Simulation summary

[rev-vdW-DF2] rock-salt YN (space group Fm-3m): volume = 14.7 Å³ per atom [experiment: volume 14.50 Å³/atom (diffraction)]
[r2SCAN] PbSn₂Cs₃Br₉ (space group P3̄m1): volume = 40.3 Å³ per atom
[PET-MAD-S 1.6 (machine-learned potential)] Al₂In₄As₅N (space group Cm): volume = 23.9 Å³ per atom
[PET-OMat-S+D3(BJ) (machine-learned potential)] NaLi2Cu3Cl6 (space group P31m): volume = 20.2 Å³ per atom
[MACE-MPA-0 (machine-learned potential)] CoMnSeTe (space group P3m1): volume = 18.7 Å³ per atom
[SCAN] In2PAs (space group Cm): volume = 26.9 Å³ per atom
[MACE-MPA-0 (machine-learned potential)] scandium tantalate (ScTaO₄) (space group Cmc2₁): volume = 13.0 Å³ per atom
[PBEsol] Zn4Se3S (space group P-43m): volume = 21.6 Å³ per atom
[PET-OMat-S (machine-learned potential)] TiHfC (space group Cmmm): volume = 14.8 Å³ per atom
[r2SCAN] YInO3 (space group Pm): volume = 13.0 Å³ per atom [experiment: YInO3 (P63cm): volume 13.86 Å³/atom (diffraction)]
[PBE] BNbO₄ (space group I4₁/amd): volume = 9.0 Å³ per atom [experiment: volume 8.81 Å³/atom (diffraction)]
[PBE+D3(BJ)] SnTiSe₄ (space group C2/m): volume = 23.2 Å³ per atom